rock-salt ThC by DFT (PBEsol) -> volume 18.6 Å³ per atom
FeSiO3 (Pbca) by revPBE -> volume 12.6 Å³ per atom [measured: volume = 10.94 Å³/atom (297 K, diffraction)]
fcc Ca (Fm-3m) by BEEF-vdW -> volume 43.0 Å³ per atom [measured: volume = 43.34 Å³/atom (diffraction)]
LaB4 (P4/mbm) by PBE0 -> volume 11.1 Å³ per atom [measured: volume = 11.21 Å³/atom (diffraction)]